[GW (G₀W₀@PBE)] wurtzite InP (space group P6₃mc): calculated band gap = 1.06 eV; vs lab value: InP (P63mc): band gap 1.42 eV (nanostructure, 300 K, photoluminescence)
[vdW-DF] α-cristobalite SiO₂ (space group P4₁2₁2): energy relative to the P3221 structure = 14.57 meV/atom
[HSE06@PBE] GeSi3 (space group R3m), +1.5% biaxial strain in the (0001) plane: calculated band gap = 0.98 eV
[SevenNet-0 (machine-learned potential)] PbFe2ZrO6 (space group R3), -1% uniaxial strain along [0001]: energy relative to the unstrained cell = 0.515 meV/atom, uniaxial stress, positive in tension = -1.315 GPa
[PBEsol] Al₅GaP₆ (space group P31m), ε_biax = +0.8% in the (0001) plane: energy relative to the unstrained cell = 1.528 meV/atom, mean in-plane stress, positive in tension = 1.480 GPa
[Tersoff (force field)] ordered Si₀.₅Ge₀.₅ (space group Ama2), under +4.5% shear between [001] and [010]: energy relative to the unstrained cell = 9.199 meV/atom, shear stress = 3.068 GPa
[PBE] InScO3 (space group P3m1): calculated smallest direct gap = 2.255 eV
[r2SCAN] MnP-type NiSi (space group Pnma), +2% biaxial strain in the (001) plane: volume = 12.2 Å³/atom; vs lab value: unstrained NiSi (Pnma): volume 12.09 Å³/atom (diffraction)
[PBEsol] IrPdNi₂Si₂Ge₂ (space group Pm), ε_biax = -0.75% in the (001) plane: lattice constant a = 5.287 Å, lattice constant b = 3.431 Å, lattice constant c = 6.038 Å, density = 9.359 g/cm³, mean distance to the nearest neighbour = 2.345 Å, shortest distance from Si to its first shell of neighbours = 2.284 Å
[HSE06@PBE] CsHgAs₃O₆ (space group R3), ε_biax = -1% in the (0001) plane: calculated smallest direct gap = 3.137 eV
[LAK] 27R-SiC (space group R3m), ε_biax = +1% in the (0001) plane: hole mass (harmonic mean over directions) = 0.595 m_e; vs lab value: unstrained SiC (phase not stated): hole mass 1 m_e (mean value)
[PBEsol] layered hexagonal AlN (space group P63/mmc), started as P63/mmc: shear modulus (Hill average) = 121.7 GPa, Young's modulus (Hill average) = 305.4 GPa, energy relative to the zinc blende structure = 70.45 meV/atom, Poisson's ratio (Hill average) = 0.255, longitudinal speed of sound in a polycrystal = 10.35 km/s; vs lab value: AlN (P63mc): shear modulus 131 GPa, Poisson's ratio 0.238 (ceramic, hot pressed, 2 um grains, 1% voids), longitudinal speed of sound 10.79 km/s (ceramic, average over several tests, plate impact tests); AlN (hexagonal, P63mc): Young's modulus 308 GPa (ceramic)
[TPSS] Hg₂Mg₃S₄Se (space group R3m), ε_biax = +2% in the (0001) plane: mean electron mass = 0.11 m_e
[PET-OMat-S (machine-learned potential)] FeCoPtNi (space group Pmmm): volume = 12.4 Å³/atom
[SevenNet-l3i5 (machine-learned potential)] simple cubic Sb: volume = 30.0 Å³/atom; vs lab value: volume 31.55 Å³/atom (diffraction)
[SevenNet-0 (machine-learned potential)] Ba2LaNbO6 (space group C2/m), -1.6% biaxial strain in the (010) plane: volume = 16.4 Å³/atom; vs lab value: unstrained Ba2LaNbO6 (C2/m): volume 16.10 Å³/atom (diffraction)
[PW91] CoPd₃Ge₂Si₂ (space group Pm) (remark: doubtful: it includes the strain energy of another functional's geometry): energy of formation = -0.43 eV/atom
[r2SCAN] Ta₃SbO₁₀ (space group Amm2): mean electron mass = 1.11 m_e
[PBE] wurtzite AlP (space group P63mc), on the lattice of GaP: static permittivity = 10.5; vs lab value: unstrained AlP (zincblende, F-43m): static permittivity 9.8 (298 K)
[CHGNet 0.3.0 (machine-learned potential)] Dy₂O₂Te (space group I4/mmm), +1.5% biaxial strain in (001), no Poisson relaxation: energy relative to the unstrained cell = 5.692 meV/atom, mean in-plane stress, positive in tension = 3.162 GPa
[LAK] Fe₄Co₂PtNi (space group Amm2), -3.6% [100] uniaxial strain: density of states within about 0.2 eV of the Fermi level = 0.648 states/eV per atom, spin polarisation near the Fermi level = -61.34 %, largest spin moment on one atom = 3.041 μB
[RPBE] TaNbC (space group P3m1) (remark: doubtful: the k-mesh, or the interpolation on it, may be too coarse): density of states within about 0.2 eV of the Fermi level = 0.271 states/eV per atom
[PBE] WNiSi₄ (space group C2/m): mean distance from the W site to its 8 nearest neighbours = 2.580 Å
[PET-OMAD-S (machine-learned potential)] MoRu2 (space group Fd-3m): energy of formation = 0.35 eV/atom